First-principles data

Li4NCl (R-3m), -2% biaxial strain in the (0001) plane; PET-OMAD-S (machine-learned potential); volume: 12 Å³ per atom
LaYAl2O6 (I-42m, No. 121), biaxial ε∥ = +1.6%, (001) plane; PET-OMat-S (machine-learned potential); volume: 11 Å³ per atom
orthorhombic tridymite (SiO2) (C2221, No. 20), biaxial ε∥ = +1%, (100) plane; DFT-PBE; volume: 16 Å³ per atom [lab value: unstrained SiO2 (C2221): volume = 15.08 Å³/atom (diffraction)]
TiTaC (P3m1, No. 156); WC; volume: 13 Å³ per atom
NbWMoS6 (Cm, No. 8), biaxial ε∥ = +1.5%, (010) plane; PBE+D3(BJ); volume: 18 Å³ per atom
TiWAl6 (P4/mmm, No. 123); DFT-r2SCAN; volume: 15 Å³ per atom
ordered Cd0.5Zn0.5O (R3m, No. 160), biaxial ε∥ = +2%, (0001) plane; PBE+D3(BJ); volume: 14 Å³ per atom
AlMoCo4 (F-43m); EAM (force field); volume: 13 Å³ per atom
ordered In0.5Ga0.5Sb (P3m1, No. 156); DFT (LDA); volume: 31 Å³ per atom
Sr3Hf2SnO9 (P-3m1, No. 164); revPBE; volume: 14 Å³ per atom
FeCoNiAl (P4mm, No. 99); SevenNet-l3i5 (machine-learned potential); volume: 12 Å³ per atom
SnGeSi2O8 (C2, No. 5); SevenNet-l3i5 (machine-learned potential); volume: 16 Å³ per atom
Ba2TiVS6 (P-3m1, No. 164), biaxial ε∥ = +2%, (0001) plane; DFT-PBE; volume: 23 Å³ per atom
2H-Ge, -1% uniaxial strain parallel to [11-20]; PET-MAD-S 1.6 (machine-learned potential); volume: 23 Å³ per atom [lab value: unstrained Ge (Fd-3m): volume = 22.64 Å³/atom (298 K, diffraction)]
NiVAsO6 (Cc, No. 9); SevenNet-l3i5 (machine-learned potential); volume: 14 Å³ per atom
CdHgS2 (P3m1), P3m1 order with 50% unlike pairs; RPBE; volume: 28 Å³ per atom
IrAl (P3m1, No. 156), biaxial ε∥ = -3%, (0001) plane; MACE-MPA-0 (machine-learned potential); volume: 14 Å³ per atom
ordered Ni2Ge0.25Si0.75 (Pm, No. 6); DFT-PBE; volume: 11 Å³ per atom
K2NiF4-type Sr2SnO4 (I4/mmm, No. 139), biaxial ε∥ = +1%, (001) plane; DFT-PBEsol; volume: 15 Å³ per atom
Cs3BrI2 (C2/m); PET-OMAD-S (machine-learned potential); volume: 43 Å³ per atom
NaO4I (I41/a, No. 88), +2.4% uniaxial strain parallel to [110]; CHGNet 0.3.0 (machine-learned potential); volume: 15 Å³ per atom [lab value: unstrained NaO4I (I41/a): volume = 14.18 Å³/atom (diffraction)]
Hf2CP (R-3m, No. 166); DFT (LDA); volume: 14 Å³ per atom
ordered Ga0.5Al0.5N (Pmn21, No. 31), at 2 gigapascals; DFT-PBEsol; volume: 11 Å³ per atom
Zn2VAs2O9 (I4cm); PBE+U; volume: 15 Å³ per atom
V2O5 (Pmmn, No. 59); DFT (LDA); volume: 12 Å³ per atom [lab value: volume = 12.80 Å³/atom (292 K, diffraction)]
Zr2CN (R-3m); PET-MAD-S 1.6 (machine-learned potential); volume: 13 Å³ per atom
HfSiC2 (R3m, No. 160), +0.5% uniaxial strain parallel to [1-100]; PET-OMat-S (machine-learned potential); volume: 13 Å³ per atom
Ba2ScNbO6 (P4/mmm, No. 123); DFT-PBE; volume: 14 Å³ per atom
ordered Hf0.25Ti0.75O2 (C2/m, No. 12); CHGNet 0.3.0 (machine-learned potential); volume: 11 Å³ per atom
cubic perovskite CsPbF3; DFT (LDA); volume: 21 Å³ per atom [lab value: volume = 22.12 Å³/atom (diffraction)]
AgPO3 (Fd-3m, No. 227); PET-MAD-S 1.6+D3(BJ) (machine-learned potential); volume: 10 Å³ per atom [lab value: AgPO3 (P21/c): volume = 13.24 Å³/atom (293 K, diffraction)]
RhCu (Cmmm), at 12 GPa; PET-MAD-S 1.6 (machine-learned potential); volume: 12 Å³ per atom